First-principles data

2H-WSe2 by GW (G0W0 from PBE) (remark: doubtful) -> calculated E_gap 1.1 eV; vs experiment: band gap = 1.2 eV (layer-type)
alpha-B [R-3m, No. 166] by GW (G0W0 from PBE) -> calculated minimum direct energy gap 2.252 eV; vs experiment: B (amorphous): smallest direct gap = 2.08 eV (298 K, onset of direct absorption, tentative assignment, 0.37 um film, optical absorption)
InGaSe2 [R3m], +1% biaxial strain in the (0001) plane by PBE+D3(BJ) -> volume per atom 27 Å^3/atom
NaCuO [P4/mmm, No. 123] by PBE+D3 (remark: doubtful) -> harmonic mean of the directional hole effective masses 2.058 m_e
GeTe [F-43m, No. 216] by r2SCAN+rVV10 -> volume per atom 37 Å^3/atom; vs experiment: GeTe (Fm-3m): volume = 27.16 Å³/atom (diffraction)
VNbO4 [Cmmm, No. 65] by DFT (LDA) (remark: doubtful: it includes the strain energy of another functional's geometry) -> heat of formation -2.8 eV atom⁻¹
RbMg2BO3F2 [R32] by DFT (PBE) -> heat of formation -2.8 eV atom⁻¹
In8P3As5 [P2, No. 3] by MACE-MPA-0+D3(BJ) (machine-learned potential) (remark: without LO-TO splitting) -> ω_max(Γ) 320 cm^-1
Pt4SSe4Te3 [P3m1, No. 156], +1.5% (0001) biaxial strain by PBE+D3(BJ) -> out-of-plane strain normal to (0001) -1.831 %
Ba2NbSnO6 [I4/m, No. 87], in the Sr2NbSnO6 lattice by DFT (r2SCAN) -> density of states within about 0.2 eV of the Fermi energy 0.758 states/eV per atom
cubic Rb2Se by DFT (PBEsol) -> volume per atom 42 Å^3/atom; vs experiment: volume = 42.97 Å³/atom (diffraction)
ZrW2HfSi4 [Pmm2, No. 25], pressurized to 4 GPa by DFT (r2SCAN) -> density of states within about 0.2 eV of the Fermi energy 0.355 states/eV per atom
GaN, sheet by DFT (PBE) -> conduction band minimum below the vacuum level 3.1 eV
HfVO4 [Cmmm, No. 65], +1.5% axial strain in the [001] direction by PET-OMat-S (machine-learned potential) -> strain energy per atom 2.319 meV per atom, uniaxial stress σ (positive in tension) 4.381 GPa
TiBr3, two-dimensional crystal by DFT (PBEsol) -> unit cell dimension a 6.221 Å, cell parameter along the b axis 10.93 Å, avg. NN distance r_NN 2.526 Å, separation of the outermost nuclei along the surface normal 3.087 Å, shortest bond length from Br to its first coordination sphere 2.507 Å, d_max from Br to its first coordination shell 2.584 Å
SnO, two-dimensional crystal, uniaxial strain of +2% parallel to the shortest primitive vector by DFT (PBEsol) -> ionization energy 5.5 eV
YLaAl2O6 [P-3m1, No. 164], in the YLuAl2O6 lattice by DFT (r2SCAN) (remark: doubtful) -> conduction-band effective mass 3.74 m_e
Sn2GeSi [P-4m2, No. 115] by DFT (LDA) -> K_0 61 GPa
Ni2As2S3Se3 [R3, No. 146], in the Ni2P2S3Se3 lattice by DFT (LDA) -> density of states within about 0.2 eV of the Fermi energy 0.700 states/eV per atom
Li4GeCS6 [Cm, No. 8] by RPBE -> volume per atom 22 Å^3/atom
zinc-blende AlP [F-43m] by PBE0 -> calculated E_gap 3.1 eV; vs experiment: band gap = 2.5 eV (sphalerite, 298 K)
LaAl2Ge2 [P-3m1], +0.75% biaxial strain in the (0001) plane by DFT (PBEsol) -> out-of-plane strain normal to (0001) -0.651 %
Ga2AlN3 [P3m1, No. 156], -1% (11-20) biaxial strain by DFT (PBEsol) -> unit cell dimension a 3.140 Å, cell length c 15.22 Å, calculated density 5.284 g cm⁻³, avg. NN distance r_NN 1.908 Å, shortest bond length from Ga to its first coordination sphere 1.924 Å, d_max from Ga to its first coordination shell 1.948 Å
beta′-ZnAg [Pm-3m, No. 221] by WC -> volume per atom 15 Å^3/atom; vs experiment: volume = 15.72 Å³/atom (diffraction)
MoS2, sheet, -1.6% uniaxial strain in its plane, at right angles to a shortest lattice vector by HSE06@PBE -> conduction band minimum below the vacuum level 3.6 eV
LiNdNi6O8 [Pmm2, No. 25] by PBE+U -> volume per atom 11 Å^3/atom
NaLiSe2 [P-6m2, No. 187] by HSEsol -> calculated E_gap 1.2 eV
Ge2Si3C3Sn2 [R3m] by SevenNet-0 (machine-learned potential) -> shear modulus (VRH average) 14.70 GPa, polycrystalline Young's modulus (Hill) 41.81 GPa, C11 144.7 GPa, C12 70.08 GPa, C13 59.04 GPa, C33 143.1 GPa
1T-SnSe2 [P-3m1] by PBE+D3(BJ) -> volume per atom 26 Å^3/atom; vs experiment: volume = 25.74 Å³/atom (diffraction)
GaAl2Sb2As [Imm2], +1.5% biaxial strain in the (001) plane by CHGNet 0.3.0 (machine-learned potential) -> volume per atom 28 Å^3/atom
h-WO3 [P6/mmm, No. 191] by WC -> volume per atom 15 Å^3/atom; vs experiment: volume = 14.99 Å³/atom (diffraction)
ScGaAlN3 [P3m1, No. 156] by DFT (PBEsol) -> shear modulus (VRH average) 142.5 GPa, polycrystalline Young's modulus (Hill) 354.7 GPa, C11 469.2 GPa, C12 131.7 GPa, C13 93.90 GPa